First-principles data

[r²SCANh] rhombohedral CuGePS (R3m): net magnetization = 0.0 μB per atom
[r2SCAN] rhombohedral Tm₃CrO₆ (21-31) (R-3) (remark: 4f levels left out): IP = 4.5 eV
[G0W0 with spin-orbit coupling] orthorhombic BaY₂O₄ (Pnma): calculated electronic band gap = 5.5 eV
[r2SCAN] orthorhombic Ba₂LaO₃ (105) (Immm): work function φ = 2.4 eV
[r2SCAN] orthorhombic ThAl₄Si₂ (Cmmm): net magnetization = 0.0 μB per atom
[r2SCAN] monoclinic AgO (P2₁/c): cell volume per atom = 14 Å³ per atom [observed: volume = 13.33 Å³/atom (diffraction)]
[r2SCAN] Ni3AlO6 (P21/m): E_f = -1.5 eV per atom
[phonons at Γ and the response to a field (r²SCAN+rVV10)] monoclinic ordered ZnTe₀.₅S₀.₅ (Cm): relative permittivity εr (static, AMSET input) = 9.8, effective polar-optical-phonon (POP) energy = 34 meV
[r2SCAN] monoclinic Sm₂Dy₃Ga₄ (P2₁/c): bulk modulus B0 = 65 GPa
[r²SCAN+D4] monoclinic SbAs₃Te₆ (40-1) (Cm): E_surf = 0.2 J/m^2
[r²SCAN+U] triclinic Au₂V₂O₇ (P-1): calculated electronic band gap = 0.1 eV
[r²SCAN, with HSE06's ε∞] Gd2Sn2O7 (Fd-3m): static dielectric constant κ = 18
[r2SCAN] tetragonal Hf₂GaSb₃ (111) (P-4m2): work function φ = 4.4 eV
[Ziman's formula (on r²SCAN's electron-phonon coupling, with PBEsol's spin-orbit correction)] tetragonal Rh₇Sn (P4/mmm): (1/ρ)(dρ/dT) of the phonon-limited resistivity at 300 K in r2SCAN with any SOC correction = 0.367 % per K
[r2SCAN] orthorhombic Th₅As₄Se (Immm): net magnetization = 0.0 μB per atom
[r2SCAN] CuIn2Se4 (Fd-3m), spin-orbit: if heavy: r2SCAN square-wire resistivity ρ (w = 8 nm, T = 300 K, any SOC correction included) = 76.8 micro-ohm cm
[r²SCAN+rVV10] monoclinic Hg₂CdTe₃ (Cc): cell volume per atom = 35 Å³ per atom
[r2SCAN] Ho5S7 (C2/m): E_f = -2.4 eV per atom
[r2SCAN] tetragonal CaMg₈ (211) (I4/mmm): work function φ = 3.5 eV
[r²SCAN+U] hematite (Fe₂O₃): net magnetization = 0.0 μB per atom [observed: saturation moment per atom = 0.002 μB (α (hematite), in a saturating field, along perpendicular to [111], weak ferromagnetic moment of canted antiferromagnet)]
[r²SCAN, with independent particles] tetragonal ScHfSb (P4/nmm): k (film, λ = 248 nm) = 2.14, real part of the film's complex refractive index at 248 nm = 2.21
[r2SCAN] PuVSi3 (P63/mmc): cell volume per atom = 17 Å³ per atom
[HSE06] orthorhombic Ca₂Ga₂O₅ (Pbca): calculated lowest direct bandgap = 4.94 eV
[r²SCAN+rVV10] tetragonal Rb₂Bi₂O₅ (P4/mmm): G = 45 GPa, elastic modulus = 111 GPa
[PBEsol] monoclinic In₃Te₂Se₂ (C2/m): crystal density = 6.57 g/cc, signed distance to the hull of all other phases (positive above) = 14 meV atom⁻¹, D(EF) = 0.21 per eV per atom
[r2SCAN] orthorhombic KMg₅Ga₃ (010) (Cmcm): E_surf = 0.5 J/m^2
[r2SCAN] 2H-AgCoO₂ (P6₃/mmc): cell volume per atom = 11 Å³ per atom
[r2SCAN] orthorhombic PbB₄O₇ (110) (Pmn2₁): E_surf = 0.8 J/m^2
[PBEsol] monoclinic InZr₂Te₄ (P2/m), wavelength: 555, thickness: 200: smallest principal plasma frequency ħω_p = 1.55 eV, Ep,mid/Ep,max of the three principal plasma energies = 0.98, power reflection coefficient at 555 nm = 29 %, plasmonic FOM (−Re ε/Im ε) at 555 nm = 0.00, perceptual lightness L* = 61.7, redness (a*) = 2
[r2SCAN] Fe23C6 (Fm-3m): cell volume per atom = 10 Å³ per atom
[r²SCAN+rVV10] Ba2Cu6P3 (P-62m): crystal density = 5.77 g/cc, signed distance to the hull of all other phases (positive above) = 42 meV atom⁻¹, energy of cohesion = 4.14 eV per atom, D(EF) = 0.14 per eV per atom
[r2SCAN] tetragonal Li₂EuSiSe₄ (I-42m): G = 22 GPa, elastic modulus = 56 GPa